First-principles data

compound; space group; case; method; remark; result; measured
monoclinic In2Ga3As5; Cm; -; HSE; -; calculated E_g^dir 0.831 eV; Ga0.6In0.4As (alloy, F-43m): band gap = 0.9 eV (polycrystal, direct, n-type, extrapolated to 0 K, optical absorption)
cubic Rb2CaHgF6; Fm-3m; -; HSE12; -; calculated E_g^dir 6.200 eV; -
triclinic C9H5N; P-1; pressurized to 2 GPa; HSE06+D3(BJ); -; calculated E_g^dir 3.761 eV; -
triclinic ZrS2I2; P-1; (001) in-plane biaxial strain of +1.5%, no out-of-plane cell relaxation; HSE06+D3; -; "calculated E_g^dir 2.213 eV; energy relative to the unstrained structure 2.726 meV atom⁻¹; direction-averaged in-plane stress σ_ip (positive for tension) 0.932 GPa"; -
triclinic C38H40Cl6N6O2S2; P-1; -; LDA; -; calculated E_g^dir 0.619 eV; -
β-Lu2Si2O7; -; -; B3PW91; -; calculated E_g^dir 6.792 eV; optical gap = 7.15 eV (10 K, exciton peak in synchrotron VUV luminescence excitation)
cubic Sr2WCdO6; -; -; r2SCAN+D3(BJ); -; calculated E_g^dir 3.554 eV; -
orthorhombic Ba3SnO4; Amm2; -; mTASK; -; calculated E_g^dir 3.658 eV; -
trigonal GaAl5As4Sb2; P3m1; +5.4% [0001]/[1-100] shear strain; HSEsol; -; calculated E_g^dir 0.530 eV; -
W2RuCo2Si4; P3m1; -; OFR2; -; calculated E_g^dir 0.810 eV; -
monoclinic CaHfSiO5; C2/c; -; HSE; -; calculated E_g^dir 6.758 eV; -
monoclinic SnBr4; C2/c; pressurized to 8 GPa; GW (G0W0 from HSE06); -; calculated E_g^dir 4.179 eV; -
orthorhombic Ga3Al2P4Sb; Imm2; -; MN15; -; calculated E_g^dir 2.913 eV; -
monoclinic Ba4SbBr5; C2/m; -; HSE; -; "calculated E_g^dir 2.354 eV; hole effective mass m_h* harmonically averaged over directions 1.495 m₀"; -
monoclinic NaGaCl3Br; Cm; -2.4% uniaxial strain parallel to [010]; GW (G0W0 from HSE06); -; calculated E_g^dir 7.223 eV; -
monoclinic YCuSnS3; P21/m; (001)-plane biaxial strain: -1.5%; DD-RSH-CAM+SOC; -; calculated E_g^dir 2.372 eV; -
HfPtO4; C2/m; -; sX-LDA; -; calculated E_g^dir 3.631 eV; -
monoclinic C15H7Cl2N4O2; P21/c; -; HSE06+D3(BJ); doubtful: the cell isn't fully relaxed; "calculated E_g^dir 0.815 eV; hole effective mass m_h* harmonically averaged over directions 1.993 m₀"; -
tetragonal HfZrO4; P-4m2; (001)-plane biaxial strain: +1.2%; GW (G0W0 from PBE); -; calculated E_g^dir 5.706 eV; -
monoclinic CsK2TlCl4; P2/m; (010)-plane biaxial strain: +0.5%; HSE; -; "calculated E_g^dir 5.016 eV; median of the optical transition energies 10.02 eV"; -
rhombohedral Cs3K2AgSb2; R-3m; (10-10)-plane biaxial strain: -2.4%; HSE; -; "calculated E_g^dir 2.018 eV; energy relative to the unstrained structure 5.295 meV atom⁻¹; direction-averaged in-plane stress σ_ip (positive for tension) -0.853 GPa"; -
orthorhombic C3H3IO2; Cmce; pressurized to 1.5 GPa; PBEsol0; -; calculated E_g^dir 4.104 eV; -
trigonal Pb4Sn2STe5; P3m1; -; r²SCAN; -; calculated E_g^dir 0.752 eV; -
NaScAg2Cl6; R3; at 6 GPa; RS-DDH; -; calculated E_g^dir 4.949 eV; -
orthorhombic Ag2Te; Cmcm; -; r²SCAN; -; calculated E_g^dir 0.589 eV; -
K2UO4; I4/mmm; -; DSH; -; calculated E_g^dir 6.273 eV; -
β-InSe; P63/mmc; -1% uniaxial strain along [0001]; HSE06+D3; -; calculated E_g^dir 1.196 eV; unstrained InSe (P63/mmc): band gap = 1.27 eV (300 K, optical absorption)
AlBN2; P3m1; +1.5% biaxial strain in the (0001) plane, other dimensions held; GW (G0W0 from PBE); -; calculated E_g^dir 6.351 eV; -
rhombohedral Mg3Al2S6; R3; using the Mg3Al2Se6 cell parameters; rSCAN; -; calculated E_g^dir 2.969 eV; -
monoclinic C4S6; P21/c; -; DD-RSH-CAM; -; calculated E_g^dir 3.326 eV; -
rhombohedral BaGa2B2S7; R32; -; SCAN0; -; calculated E_g^dir 3.833 eV; -
tetragonal InAlTe2; I-42d; -; HSE; -; "calculated E_g^dir 2.071 eV; hole effective mass m_h* harmonically averaged over directions 0.488 m₀"; -